DFT results

| crystal | symmetry | system | theory | result | lab value |
|---|---|---|---|---|---|
| NaFeO3 | Fd-3m | - | r2SCAN+U | volume 11 Å³ per atom | - |
| MgP4 | P21/c, #14 | - | r2SCANh | theoretical band gap 1.2 eV | - |
| LaSeCl | P-62m, #189 | - | PBE | formation energy -2.2 eV per atom | - |
| Ni5O8 | R-3m, #166 | element: Li | r2SCAN+U | mean binding energy of Li in the voids 4.00 eV per atom; mean voltage on filling with Li 4.00 V; swelling on filling with Li 1.7 %; Li atoms taken up per formula unit 1; energy above rivals once filled with Li 21 meV per atom | - |
| Zn2Be2Co | I4/mmm, #139 | - | r²SCAN | formation energy -0.1 eV per atom | - |
| FeB2O4 | I-4, #82 | - | r2SCAN+U | theoretical least direct gap 3.15 eV | - |
| CoCr2O7 | C2 | - | r2SCAN+U | volume 14 Å³ per atom | - |
| Lu2NbO6H | P-1, #2 | ISPIN = 1 | r²SCAN | formation energy -3.2 eV per atom | - |
| Li2SiF6 | P21212, #18 | - | r²SCAN | magnetic moment 0.0 μB per atom | - |
| In5RhTb | P4/mmm, #123 | - | r²SCAN | volume 23 Å³ per atom | volume 22.48 Å³/atom (293 K, diffraction) |
| HfSrO3 | R-3, #148 | - | r²SCAN | magnetic moment 0.0 μB per atom | - |
| Hg2CdF6 | P-62m | - | HSE06 | theoretical least direct gap 3.31 eV | - |